DFT results

When Na2Li2TiS2O2 (space group C2/m) (at 12 GPa) is calculated with r²SCAN, the V/N is 11.9 Å³/atom. We ran PBEsol on Cs2MgGeS4 (space group #121) (remark: doubtful) and found that its effective mass of electrons is 0.38 m_0. We ran rev-vdW-DF2 on Sc4MoIr3 (space group #139) and found that its DOS near E_F (about ±0.2 eV) is 0.995 states/eV per atom. We ran PBEsol on FeCo4Pd (space group #191) and found that its lowest optical phonon frequency at Γ (imaginary shown as negative) is 83.20 cm-1. We ran r²SCAN on B2 YbZn (space group Pm-3m) (remark: doubtful) and found that its V/N is 22.3 Å³/atom. Experiment gives YbZn (Pm-3m) a volume of 23.90 Å³/atom (diffraction). We ran HSE06 on LaAuCu4 (space group #216) and found that its DOS near E_F (about ±0.2 eV) is 0.355 states/eV per atom. When RbLaS2 (space group #166) is calculated with PBEsol, the mass per unit volume is 4.027 g/cm3, the mean NN distance is 3.001 Å, the length of lattice vector a is 4.266 Å, the c-axis length is 22.64 Å and the S-site bond length averaged over the 3 nearest neighbours is 2.885 Å. In experiments on it, a = 4.292, c = 22.89 Å (α-NaFeO2 type, X-ray diffraction). We ran rVV10 on CI3F3Ge (space group #12) and found that its mass per unit volume is 3.796 g/cm3, its mean NN distance is 1.894 Å, its length of lattice vector a is 13.03 Å, its lattice parameter b is 10.29 Å, its c-axis length is 6.958 Å and its lattice angle β of the conventional cell is 101.6 degrees. We ran PBE0 on HgZnSSe (space group #186) and found that its computed energy gap is 1.87 eV. When Hf3Pd4Si4 (space group #71) is calculated with SevenNet-l3i5 (machine-learned potential), the E_form is -0.83 eV/atom. When LaZnGa (space group P63mc) is calculated with BLYP, the DOS near E_F (about ±0.2 eV) is 0.179 states/eV per atom. When K4Pt2Te3Se (space group Cm) (+1.6% biaxial strain in the (100) plane) is calculated with HSE06, the computed energy gap is 1.46 eV. We ran rev-vdW-DF2 on HfMoS2Te2 (space group #187) and found that its elastic stiffness coefficient c44 is 10.97 GPa and its Poisson's ratio (Hill) is 0.268. When Cr2Mn (space group C2/m) (-3% biaxial strain in the (010) plane) is calculated with r²SCAN, the largest Cr–ligand distance in the first coordination shell is 2.412 Å and the (010) out-of-plane strain is 2.330 %. We ran PET-MAD-S 1.6+D3(BJ) (machine-learned potential) on La2Se2HF (space group #187) and found that its Voigt–Reuss–Hill shear modulus is 43.37 GPa, its VRH-averaged elastic modulus E is 109.5 GPa, its elastic stiffness coefficient c11 is 152.1 GPa, its elastic stiffness coefficient c12 is 65.25 GPa, its elastic stiffness coefficient c13 is 40.70 GPa and its elastic stiffness coefficient c33 is 109.4 GPa. When Ti4VGa3 (space group #139) is calculated with MN15-L, the computed energy gap is 0.00 eV. We ran LDA on InGaAl5As7 (space group #160) and found that its hole effective mass (harmonic mean over directions) is 0.227 m_0. When Ba4BiI5 (space group #71) is calculated with r²SCAN, the V/N is 49.8 Å³/atom. When Hf3Se2Te4 (space group #164) is calculated with optB88-vdW, the DOS near E_F (about ±0.2 eV) is 0.237 states/eV per atom. When r-BN (space group #160) (at 3 GPa) is calculated with HSE06, the computed smallest direct gap is 6.155 eV. In experiments on BN (hexagonal (h-BN), P63/mmc), the smallest direct gap is 6.45 eV (film, doped, 300 K, photocurrent excitation spectroscopy). When MgMn2Hg2Te5 (space group #44) (on the lattice of MgCd2Hg2Te5) is calculated with PBEsol, the magnetic moment per atom is 1.00 μ_B/atom. We ran r²SCAN on Pt5Co2Sn (space group #139) and found that its bulk modulus is 211 GPa. We ran LDA on Ca4CoNi3Ga8 (space group #8) and found that its DOS near E_F (about ±0.4 eV) is 0.531 states/eV per atom. When Al4SSe5 (space group #12) is calculated with r²SCAN, the V/N is 20.6 Å³/atom.